Calculated properties

[HISS] Al4CO4 in Cmc21, no. 36, Ni at the Al position (Ni_Al) (site 2 of 3), 1 in every 24 substituted: theoretical widest gap in the density of states around E_F = 3.131 eV, theoretical gap between the highest occupied and lowest unoccupied levels = 3.131 eV, net spin magnetisation per cell = 3 μB, highest spin magnetic moment among all atomic sites = 1.907 μB
[HSE06] Fe3Al, (10-10) surface slab, thickness ≈ 9 Å, indexed as {10-10} in the underlying hexagonal cell: net spin moment = 2.04 μB/atom
[PBEsol] Au in R-3m, (0001) surface, 14.3 Å film: surface energy σ = 0.97 J/m^2; vs experimental value: Au (fcc, Fm-3m): mean surface energy 1.4 J/m² (solid surface tension)
[LAK] tetragonal YOCl in P4/nmm, (100) surface, 9.7 Å film: EA = 1.47 eV
[HSE06] Ca2Rh2Sb (100) surface in C2/c, no. 15, 9.6 Å slab (remark: doubtful: it includes the strain energy of another functional's geometry): surface energy σ = 1.10 J/m^2
[r²SCAN] MgCuP (110) surface in F-43m, no. 216, 4.1 Å slab: EA = 2.84 eV
[PBEsol+U] cubic Sr2NiMoO6: highest spin magnetic moment among all atomic sites = 1.774 μB; vs experimental value: Sr2NiMoO6 (I4/m): ordered moment 1.88 μB (for Ni, 20 K, neutron powder diffraction)
[HSE06] Hf2CN4 in P-3m1, no. 164, Sn at the Hf position (Sn_Hf), 1 in every 8 substituted: theoretical widest gap in the density of states around E_F = 2.855 eV, theoretical gap between the highest occupied and lowest unoccupied levels = 2.855 eV
[SevenNet-l3i5 (machine-learned potential)] Sc4SbTe3 (100) surface in I4/mmm, no. 139, 14.5 Å slab: surface energy σ = 0.28 J/m^2
[MACE-MPA-0 (machine-learned potential)] Zn2Al7 (10-10) surface in P-31m, no. 162, 8.5 Å slab: surface energy σ = 0.80 J/m^2
[r²SCAN] MgLaNi4 in F-43m, no. 216, Li at the Mg position (Li_Mg), 1 in every 4 substituted: mean density of states in a window of roughly ±0.4 eV centred on E_F = 0.756 states/eV per atom
[r²SCAN] Zr2Ta2WC5 in Cm, Ti substituting for Zr (site 2 of 2), 1 in 6: cell length a = 5.523 Å, b-axis length = 3.189 Å, lattice parameter c = 13.14 Å, average distance from the impurity site to the 6 nearest atoms = 2.260 Å, volume change per atom = -1.389 %
[PBEsol] HfRhSi in Pnma: bulk modulus K = 205 GPa
[HSE06] Cs2AgAuTe2 in P-6m2, no. 187, Ba at the Cs position (Ba_Cs), 1 in every 8 substituted: theoretical gap between the highest occupied and lowest unoccupied levels = 0.000 eV
[PBEsol] BeCdZn2S4 in Cm, neutral Be vacancy (site 2 of 2), 32-atom cell (remark: doubtful: the moment doesn't fit the electron count, so bands are partly filled on this k-mesh): net spin magnetisation per cell = 1.489 μB, highest spin magnetic moment among all atomic sites = 0.244 μB
[r2SCAN+rVV10] YSiTe3 in P-31m, no. 162, 2D sheet, 2 layers thick: hole effective mass m_h* harmonically averaged over directions = 0.261 mₑ
[LDA] Al5AsTe4 in Immm, no. 71: theoretical band gap = 0.00 eV
[HSE06] CsSrCl3 in P4/mbm, no. 127, I at the Cl position (I_Cl) (2-fold site), 1 in every 18 substituted: theoretical widest gap in the density of states around E_F = 5.822 eV, theoretical gap between the highest occupied and lowest unoccupied levels = 5.822 eV
[HSE06] MoNi2Zn, (110) surface slab, roughly 7 Å in thickness, outermost Mo sites occupied by Ti: mean density of states in a window of roughly ±0.2 eV centred on E_F = 0.536 states/eV per atom
[PBEsol] LaRh2CoGa4 (11-20) surface in R-3m, no. 166, 8.3 Å slab: vacuum work function = 4.15 eV
[OFR2] RhPd5 (110) surface in P4/mmm, no. 123, 7.7 Å slab: theoretical band gap = 0.00 eV
[HSE06] Ti3CuGa3 in C2/m, no. 12: theoretical band gap = 0.00 eV
[SCAN0] Mg2Cu4SiGeS6Se2 in Cm, no. 8 (remark: doubtful: it includes the strain energy of another functional's geometry): energy relative to the composition-weighted average of MgCu2SiS3Se and MgCu2GeS3Se in their Cm forms = 0.632 meV/atom
[LDA] Ta2Nb2Ru in I4/mmm, no. 139: mean density of states in a window of roughly ±0.2 eV centred on E_F = 0.630 states/eV per atom